Simulation summary

crystal; space group; system; theory; result; experiment
rhombohedral SnCdPb3Te5; R-3m; R3m order with 14% unlike pairs; r2SCAN; "harmonic mean of the directional hole effective masses 0.237 m_0; E_rel (reference: R3m ordering, 29% unlike pairs) 1.234 meV per atom"; -
hexagonal ordered VSe1.5Te0.5; P-6m2; -; PBEsol+SOC; "N(E) within ~0.4 eV of E_F 0.564 states/eV per atom; maximum spin magnetic moment on a single atom 0.906 Bohr magnetons; maximum absolute local orbital moment 0.019 Bohr magnetons"; -
orthorhombic FeCo; Cmme; -; WC; magnetization M 2.07 μ_B/atom; Fe0.5Co0.5 (Pm-3m): saturation moment per atom = 2.42 μB (magnetization)
tetragonal V5S4; I4/m; +2.4% biaxial strain in the (100) plane; TASK; calculated band gap E_g 0.00 eV; -
rutile NiO2; -; -; RPA@r²SCAN; formation energy from the elements -0.57 eV per atom; -
tetragonal Pd6TaMg; P4/mmm; -; rev-vdW-DF2; atomic volume 15.4 Å³ per atom; -
trigonal V2NiCoSb4; P-3m1; -1.5% biaxial strain in the (0001) plane; r2SCAN; "cell parameter a 3.697 Å; c 12.12 Å; mass density 8.177 g/cm^3; avg. NN distance r_NN 2.573 Å; minimum distance from Ni to its nearest neighbors 2.549 Å; longest Ni bond length in the first coordination shell 2.549 Å"; -
B6AlSb6As; R3m; at 2 GPa; PBEsol; atomic volume 18.2 Å³ per atom; -